DFT results

formula & space group & case & expt. & method & remark & result \\
\hline
ScNi5 intermetallic & No. 191 & - & - & RPBE & - & net moment 0.27 μB/atom \\
InB5N3P3 & No. 156 & - & - & PET-OMat-S (machine-learned potential) & doubtful: it includes the strain energy of another functional's geometry & energy of formation 0.39 eV/atom \\
In3AlGa2P6 & P31m & -2% biaxial strain in the (0001) plane & - & PET-OMat-S (machine-learned potential) & - & volume 22.9 Å³/atom \\
Na3PO4 & No. 121 & - & - & HSE06 & - & calculated smallest direct gap 5.672 eV \\
K2AgI3 & P-3m1 & - & - & PBEsol & without LO-TO splitting & top optical phonon 146 cm-1 \\
ordered Zr0.25Ti0.75O2 & No. 65 & shear strain of +4.5% between the [100] and [010] directions & - & SevenNet-l3i5 (machine-learned potential) & - & lowest optical phonon at the zone centre (negative if imaginary) -139.9 cm⁻¹ \\
ordered TiGe0.5Si1.5 & No. 38 & - & - & PW91 & doubtful: it includes the strain energy of another functional's geometry & energy of formation -0.27 eV/atom \\
In3Te2S & P-3m1 & -1.5% biaxial strain in the (0001) plane & - & MACE-MPA-0 (machine-learned potential) & - & volume 27.9 Å³/atom \\
AuHO2 & - & sheet & - & PBE & doubtful & lattice constant a 3.085 Å \\
HfTiGe2 & Amm2 & +1.5% shear strain between [001] and [100] & - & PBEsol & - & mean distance to the nearest neighbour 2.634 Å; shortest distance from Ti to its first shell of neighbours 2.601 Å; longest distance from Ti to its first shell of neighbours 3.103 Å \\
Ga5P4As & I-4m2 & on the lattice of In5P4As & - & LAK & doubtful: the gap is so narrow that the bands may be inverted & hole mass (harmonic mean over directions) 0.049 m_e \\
SiC & No. 8 & - & SiC (4H, P63mc): density = 3.2 g/cm³ & PBEsol & - & lattice constant a 10.83 Å; lattice constant b 2.903 Å; lattice constant c 5.605 Å; density 3.078 g/cm³; mean distance to the nearest neighbour 1.722 Å; β of the conventional cell 100.8 ° \\
Al2Se3 & Cc & - & formation enthalpy = -569 kJ/mol (298 K, thermochemical tables) & PET-OMat-S+D3(BJ) (machine-learned potential) & - & energy of formation -0.81 eV/atom \\
ordered Hf0.25Zr0.5Ti0.25Se2 & No. 115 & - & - & MACE-MPA-0 (machine-learned potential) & without LO-TO splitting & top optical phonon 215 cm-1 \\
PdNi2 intermetallic & No. 71 & FM spin arrangement & - & r²SCAN & - & net moment 0.64 μB/atom \\
PtAs2 & Pa-3 & - & - & MACE-MPA-0 (machine-learned potential) & without LO-TO splitting & top optical phonon 273 cm-1 \\
zinc-blende GeC & - & - & - & PBEsol & - & energy relative to the P63mc structure 0.41 meV/atom \\
RuAl2 & I4/mmm & - & - & PBE & - & lowest optical phonon at the zone centre (negative if imaginary) 246.7 cm⁻¹ \\
ordered Cd0.5Hg0.5S0.5Se0.5 & No. 156 & - & - & Stillinger-Weber (force field) & - & shear modulus (Hill average) 27.85 GPa; Young's modulus (Hill average) 72.24 GPa; elastic constant C11 99.75 GPa; elastic constant C12 42.66 GPa; elastic constant C13 36.98 GPa; elastic constant C33 101.1 GPa \\
MoSSe & No. 186 & uniaxial strain ∥ [1-100]: -0.8% & - & GFN1-xTB (tight binding) & doubtful: it relaxed to a cell whose proportions differ from the given one's by over 8% & lowest optical phonon at the zone centre (negative if imaginary) 17.57 cm⁻¹ \\
CuGaSeTe & I212121 & - & - & PBEsol & - & energy of formation -0.32 eV/atom \\
La2FeTiO6 & P4/mmm & - & - & PBEsol & - & density 6.935 g/cm³; mean distance to the nearest neighbour 2.061 Å; lattice constant a 3.872 Å; lattice constant c 7.625 Å; mean distance from the Fe site to its 6 nearest neighbours 1.923 Å \\
Fe4Co3Ni & Im-3m & +2% uniaxial strain along [111], other dimensions held & - & PBE & - & density of states within about 0.2 eV of the Fermi level 1.059 states/eV per atom; spin polarisation near the Fermi level -71.81 %; largest spin moment on one atom 2.781 μB; energy relative to the unstrained cell 4.223 meV/atom; uniaxial stress, positive in tension 6.095 GPa \\
SnSi3C4 & P-43m & -3.6% uniaxial strain along [111], other dimensions held & - & GFN1-xTB (tight binding) & - & energy relative to the unstrained cell 19.43 meV/atom; uniaxial stress, positive in tension -15.19 GPa \\